Calculations on ZnMnSSe [R3m] with DFT-PBEsol (remark: not the ground state) yield an average volume per atom of 17.3 Å³/atom.
With PET-MAD-S 1.6 (machine-learned potential), we obtain for Al2NP [P3m1] (-1.2% biaxial strain in the (10-10) plane) an average volume per atom of 14.7 Å³/atom.
Experiment gives HfOs (Pm-3m) a volume of 16.99 Å³/atom (diffraction). Calculations on HfOs [Pm-3m] with rev-vdW-DF2 yield an average volume per atom of 16.9 Å³/atom.
With DFT-PBEsol, we obtain for PbZn5SeTe5 [P3m1] an average volume per atom of 29.2 Å³/atom.